Calculated properties

In experiments on unstrained GaP0.5As0.5 (alloy, F-43m), the band gap is 2.0 eV (300 K). At the PBE level, orthorhombic ordered GaP0.5As0.5 in No. 26 (+3.6% axial strain in the [010] direction) shows a calculated band gap of 0.52 eV.
According to PBEsol, orthorhombic GaTlPAs in No. 25 ((001)-plane biaxial strain: +0.75%) has a lowest optical phonon at the zone centre (negative if imaginary) of 49.02 cm⁻¹.
At the PET-MAD-S 1.6 (machine-learned potential) level, rhombohedral Ni3IrSi8 in No. 166 shows a volume of 13.5 Å³/atom.
According to SevenNet-l3i5 (machine-learned potential), tetragonal Ta3SbS10 in No. 99 has an energy of formation of -0.30 eV/atom.
At the PET-OMat-S (machine-learned potential) level, 3C-SiC in F-43m shows an energy relative to the P3m1 structure of -543.4 meV/atom.
According to PBEsol, LiCdAuSn in F-43m has a density of 9.625 g/cm³, a mean distance to the nearest neighbour of 2.899 Å, a lattice constant a of 6.696 Å and a mean distance from the Au site to its 8 nearest neighbours of 2.899 Å.
According to PBE, cubic CdRbF3 in No. 221 (under +0.75% shear between [001] and [110]) (remark: doubtful) has a hole mass (harmonic mean over directions) of 1.006 m_e.
According to PET-OMat-S (machine-learned potential), AlCdInO4 in R3m (at 7.5 GPa) (remark: without LO-TO splitting) has a top optical phonon of 700 cm-1.
At the MACE-MPA-0 (machine-learned potential) level, FeRhNi2 in P3m1 shows an elastic constant C44 of 62.97 GPa, a Poisson's ratio (Hill average) of 0.321, a longitudinal speed of sound in a polycrystal of 5.514 km/s, a transverse speed of sound in a polycrystal of 2.832 km/s and an elastic Debye temperature of 408.5 K.
Experiment gives KCNS (Pbcm) a volume of 20.93 Å³/atom (diffraction). According to r2SCAN, KCNS in Pbcm has a volume of 20.9 Å³/atom.
At the MACE-MPA-0 (machine-learned potential) level, orthorhombic W3SO12 in No. 47 (remark: without LO-TO splitting) shows a top optical phonon of 989 cm-1.
According to PBE+D3(BJ), trigonal SnHfSSe3 in No. 156 (under an applied pressure of 1.5 GPa) has a change in volume of -3.982 %.